Computed values

Ruddlesden–Popper Sr3Ti2O7 (I4/mmm, No. 139) by HSE → atomic volume 12.8 Å^3/atom [lab value: volume 12.92 Å³/atom (diffraction)]
orthorhombic Zr4VMoC2N2 (Pmma, No. 51) by r²SCAN → atomic volume 13.1 Å^3/atom
orthorhombic NaCa2Nd5Al4O16 (Pmm2, No. 25) by r²SCAN → atomic volume 11.8 Å^3/atom
monoclinic Hf6O11S (P2_1/c, No. 14) by r²SCAN → atomic volume 11.9 Å^3/atom